crystal, space group, system, expt., theory, remark, result
SnSiO4, C2221, "neutral hydrogen interstitial defect (H_i), 24-atom supercell", -, GGA-PBEsol, -, net spin magnetic moment per cell 1 Bohr magnetons; largest single-site spin moment (m_max) 0.776 Bohr magnetons
diamond cubic silicon, Fd-3m, -, "shear modulus = 68.1 GPa (Voigt average of single-crystal constants), Young's modulus = 160 GPa (300 K, nominal value), C11 = 165.6 GPa (cubic, single crystal), C12 = 63.93 GPa (298 K), C44 = 79.59 GPa (diamond cubic, single crystal)", r²SCAN, -, G_Hill 68.53 GPa; E_Hill 166.4 GPa; c11 167.7 GPa; c12 61.54 GPa; c44 81.32 GPa
InGaAl2N4, P-42m, -, -, PBE+D3(BJ), -, computed largest spacing between adjacent energy levels near the Fermi level 1.917 eV; computed energy of the lowest unoccupied state relative to the highest occupied state 1.917 eV
Ca2PbF6, P-3m1, -, -, GGA-PBE, -, frequency of the lowest Γ-point optical mode (negative values denote imaginary frequencies) 67.22 cm⁻¹
bcc iron, -, "niobium on a lattice site (Nb_Fe), 1 in every 32 substituted", -, GGA-PBEsol, -, cell parameter a 2.806 Å; mean distance between the dopant and its 8 nearest neighbours 2.484 Å; volume change per atom 2.069 %
rock-salt tin arsenide(0 0 1) surface, -, 8.6 Å thin film, -, MACE-MPA-0 (machine-learned potential), -, surface energy 0.39 J/m2
columbite-type tin dioxide(1 0 0) surface, -, 9.6 Å thin film, "SnO2 (Pbcn): band gap = 3.79 eV (film, (100) face, optical transmittance)", PBEsol+D3(BJ), -, computed E_gap 1.02 eV
MgHgS2, P4/mmm, "(110) surface, 13.6 Å film", -, r²SCAN, -, WF 4.95 eV
trigonal Te, P3121, "(10-11) surface, 9.5 Å film", -, GGA-PBEsol, -, surface energy 0.25 J/m2
CoNiGeSi, P21, -, -, GGA-PBEsol, -, electronic density of states near the Fermi level (within about 0.2 eV) 0.442 states/eV per atom
CoNiB(0 1 0) surface, Ima2, 7.5 Å thin film, -, GGA-PBE, -, WF 4.28 eV
Ti2AlC MAX phase, P63/mmc, "(10-10) surface, 13.3 Å film", -, GGA-PBEsol, -, electronic density of states near the Fermi level (within about 0.2 eV) 0.586 states/eV per atom
Sn4S2TeSe5, Pm, -, -, PET-OMAD-S (machine-learned potential), doubtful: it includes the strain energy of another functional's geometry, heat of formation -0.32 eV per atom
HCdOCl, P63mc, "silver incorporated on the cadmium sublattice (Ag_Cd), 1 in every 8 substituted", -, GGA-PBEsol, -, cell parameter a 3.657 Å; c 10.20 Å; mean distance between the dopant and its 3 nearest neighbours 2.300 Å; volume change per atom -0.523 %
HfSSe, P3m1, "free-standing 2D crystal, 4-layer", -, HSE, -, computed E_gap 1.26 eV
LaTeCl, P4/nmm, "barium incorporated on the lanthanum sublattice (Ba_La), Ba doping level: 12.5%", -, r²SCAN, -, cell parameter a 4.585 Å; c 8.363 Å; mean distance between the dopant and its 9 nearest neighbours 3.337 Å; volume change per atom 1.805 %
niobium disilicide (NbSi2), -, "(0001) slab, thickness ≈ 9 Å, Cr substituted for the outermost Nb", -, GGA-PBEsol, -, total magnetic moment per atom 0.38 Bohr magnetons per atom
ScSnGeSbSe5, P3m1, -, -, rVV10, -, heat of formation -0.68 eV per atom
In4Sb3As, P-43m, "tin incorporated on the indium sublattice (Sn_In), 1 in every 16 substituted", -, r²SCAN, -, cell parameter a 6.467 Å; mean distance between the dopant and its 4 nearest neighbours 2.816 Å; volume change per atom 0.770 %
Mg2ZrO4, I-42d, "nitrogen incorporated on the oxygen sublattice (N_O), N doping level: 12.5%", -, HSE06@PBE, -, computed energy of the lowest unoccupied state relative to the highest occupied state 2.553 eV; net spin magnetic moment per cell 1 Bohr magnetons; largest single-site spin moment (m_max) 0.271 Bohr magnetons
In3AsSb2(0 1 0) surface, Imm2, 6.8 Å thin film, -, PET-MAD-S 1.6 (machine-learned potential), -, surface energy 0.50 J/m2
Zn2GeS4, I-42m, -, -, LDA, -, cell volume per atom 19.8 Å³ per atom
CuBiS2, Pnma, -, volume = 21.81 Å³/atom (diffraction), GGA-PBEsol, -, cell volume per atom 21.3 Å³ per atom
InAlS3, Cm, "sheet, 1 layer", -, PBE+D3, doubtful: it includes the strain energy of another functional's geometry, heat of formation -0.83 eV per atom
WMo, Pmm2, "(010) surface, 20.0 Å film", -, GGA-PBE, doubtful: it includes the strain energy of another functional's geometry, surface energy 3.09 J/m2
BeAlB(1 1 0) surface, F-43m, 3.5 Å thin film, -, GGA-PBEsol, doubtful, WF 4.06 eV
K2LiAlH6, R-3m, "sodium incorporated on the lithium sublattice (Na_Li), 1 in every 4 substituted", -, GGA-PBE, -, cell parameter a 5.654 Å; c 27.91 Å; mean distance between the dopant and its 6 nearest neighbours 2.212 Å; volume change per atom 3.540 %
H2CdGeO4, Pm, "neutral hydrogen vacancy (V_H) (site 2 of 2), 32-atom supercell", -, GGA-PBEsol, -, net spin magnetic moment per cell 0.974 Bohr magnetons; largest single-site spin moment (m_max) 0.244 Bohr magnetons
Mg4ZnO5, C2/m, -, -, r²SCAN, -, cell volume per atom 9.3 Å³ per atom
ZrTi3O8, I-42m, -, -, GW (G0W0 from PBE), -, computed E_gap 3.96 eV
calcium diazenide (CaN2), I4/mmm, "(1 0 0) facet, 7.1 Å thin film", -, LDA, -, WF 2.81 eV
matlockite-type BaFCl, P4/nmm, "neutral barium self-interstitial (Ba_i), 24-atom supercell", -, HSEsol, -, computed largest spacing between adjacent energy levels near the Fermi level 5.416 eV; computed energy of the lowest unoccupied state relative to the highest occupied state 0.359 eV